Task: estimate the r²SCAN result for K2Ba2Te2O9 (P-3m1).
Answer: volume 15.1 Å³/atom

Task: estimate the Boltzmann equation in PET-MAD (on a structure that the potential relaxed and DFT didn't) result for Rb₃Lu₃Te₂S₄ (P3̄m1, no. 164) (temperature: 300).
Answer: mean lattice thermal conductivity at 300 K by the Boltzmann equation in a learned potential 2.40 W/(m K), lattice thermal conductivity in its best direction at 300 K by the Boltzmann equation in a learned potential 3.10 W/(m K), lattice thermal conductivity in its worst direction at 300 K by the Boltzmann equation in a learned potential 1.10 W/(m K), ratio of the best direction's lattice thermal conductivity to the worst's at 300 K by the Boltzmann equation in a learned potential 2.91, mean lattice thermal conductivity with one isotope of each element at 300 K by the Boltzmann equation in a learned potential 2.50 W/(m K) and mean width of the phonons, as a share of their frequency, at 300 K by the Boltzmann equation in a learned potential 2.0 %

Q: What does HSE06 give for Tl₃Sb₂O₄F (Cm, no. 8)?
A: The calculated least direct gap is 2.85 eV.

Q: What does PBE give for Zr₃PdPt₂Sn₃ (Imm2, no. 44)?
A: The magnetic moment is 0.00 μB/atom.

Q: What does r²SCAN give for Li₃BeTeBr₃ (P3m1, no. 156)?
A: The volume is 24.4 Å³/atom.

Q: What does r²SCAN+U+rVV10 give for RbVWBr₆ (P3, no. 143)?
A: The largest atomic moment is 2.51 μB, the magnetisation is 0.00 T and the lead of parallel spins over the best other order is -145 meV per magnetic atom.

Q: What does r²SCAN give for Gd₂MgAl₂ (P4/mbm, no. 127)?
A: The density is 5.19 g/cm³, the energy above competing phases is 50 meV/atom, the cohesive energy is 3.73 eV/atom and the states at Fermi level is 0.58 per eV per atom.

Task: estimate the r²SCAN+U+rVV10 result for Hg2MnBr6 (P-31m).
Answer: magnetic moment 0.00 μB/atom

Task: estimate the r²SCAN result for ScZr3As4 (P4/mmm).
Answer: bulk modulus 117 GPa

Task: estimate the r²SCAN result for LuRh2In (Fm-3m).
Answer: density 11.84 g/cm³, energy above competing phases 7 meV/atom, cohesive energy 5.25 eV/atom and states at Fermi level 0.23 per eV per atom

Q: What does r²SCAN+rVV10 give for CsCa₂InBr₆ (R3, no. 146)?
A: The formation energy is -1.94 eV/atom.

Task: estimate the r²SCAN+rVV10 result for Hf₃Ni₃Sb₄ (I4̄3d, no. 220).
Answer: formation energy -0.63 eV/atom

Task: estimate the r²SCAN+rVV10 result for Cs3Ag4Te6 (P4/mmm) (no spin).
Answer: formation energy -0.57 eV/atom

Q: What does PBEsol give for Tl₂Cd₃Te₄ (P4₂/nnm, no. 134)?
A: The density is 7.25 g/cm³.

Q: What does HSE06 give for KCu₃S₂ (P3̄m1, no. 164)?
A: The calculated band gap is 2.61 eV.
As measured, KCu3S2 (C2/m) has a band gap of 1.46 eV (powder, UV-vis absorption).

Q: What does r²SCAN+rVV10 give for metaboric acid (Pna2₁, no. 33)?
A: The density is 2.73 g/cm³ and the cohesive energy is 5.57 eV/atom.
In experiments on HBO2 (I, cubic, P-43n), the density is 2.486 g/cm³.